DFT results

compound & space group & case & method & remark & result & experiment \\
\hline
orthorhombic Zr2CoRh & Cmmm & - & PBEsol+DMFT & - & calculated bandgap energy 0.00 eV & - \\
orthorhombic VRuCoPt & Pmmm & - & PBEsol+DMFT & - & largest screened d-shell local moment in the paramagnetic phase 0.270 Bohr magnetons; maximum instantaneous local moment of a d shell 1.846 Bohr magnetons; quasiparticle mass enhancement factor m*/m_b 1.362 & - \\
orthorhombic Zn3HgSe4 & Pmm2 & - & DFT (PBEsol) & - & lowest Γ-point phonon frequency excluding acoustic modes (imaginary reported as negative) 30.49 cm⁻¹ & - \\
tetragonal CoPtNi2 & I-4m2 & - & EAM (force field) & - & V/N 11.6 Å³ per atom & - \\
orthorhombic MnRhNiGa & Pmmm & - & HSE06 hybrid DFT & - & N(E) within ~0.2 eV of E_F 0.190 states/eV per atom; spin polarization near the Fermi level 4.91 %; largest local magnetic moment (spin contribution) 4.150 Bohr magnetons & - \\
hexagonal Mn2Ge & P63/mmc & +2.25% biaxial strain in the (0001) plane & optPBE-vdW & - & N(E) within ~0.2 eV of E_F 0.960 states/eV per atom; spin polarization near the Fermi level -11.99 %; largest local magnetic moment (spin contribution) 2.328 Bohr magnetons & - \\
L12 FePt3 & Pm-3m & +1.6% biaxial strain in the (001) plane, other dimensions held & DFT (PBEsol) & not the ground state & net magnetization 1.08 μB per atom & unstrained FePt3 (disordered fcc, Fm-3m): saturation moment per atom = 1 μB (disordered by cold working, low temperature) \\
monoclinic Ge6Se5Te & C2/m & - & r2SCAN meta-GGA & - & lattice parameter along the a axis 13.30 Å; lattice constant b 4.036 Å; cell parameter along the c axis 11.55 Å; density 5.652 g cm⁻³; average nearest-neighbor distance 2.660 Å; lattice angle β of the conventional cell 114.7 ° & - \\
Ti2AgAl3 & P63/mmc & - & optB86b-vdW+SOC & - & net magnetization 0.15 μB per atom & - \\
hexagonal lutetia & - & - & HSE06 hybrid DFT & - & calculated minimum vertical band gap 5.597 eV & Lu2O3 (Ia-3): band gap = 5.5 eV \\
tetragonal TaIr3Al2 & P4/mmm & - & HSE06 hybrid DFT & - & N(E) within ~0.2 eV of E_F 0.193 states/eV per atom & - \\
triclinic C16H15 & P-1 & at 0.5 GPa & r²SCAN+D3(BJ) & - & lattice parameter along the a axis 8.126 Å; lattice constant b 8.228 Å; cell parameter along the c axis 8.816 Å; density 1.338 g cm⁻³; average nearest-neighbor distance 1.158 Å; smallest first-neighbour distance of carbon 1.083 Å & C16H15 (P-1): a = 8.157, b = 8.816, c = 9.173 Å (single crystal, 100 K, single-crystal X-ray diffraction, on the paper's own axes) \\